Simulation summary

Formula, Space group, System, Functional, Calculated band gap [eV], experimental value
BN, No. 216, "(1 1 0) surface plane, 7.7 Å film", GLLB-SC, 4.81, "bulk BN (cubic, F-43m): band gap 6.17 eV (single crystal, indirect, derived from free exciton emission, cathodoluminescence)"
Heusler LiIrGa2, -, "(1 1 0) surface plane, 10.6 Å film", PBEsol, 0.00, "bulk LiIrGa2 (Fm-3m): band gap 0 eV (a metal, no gap)"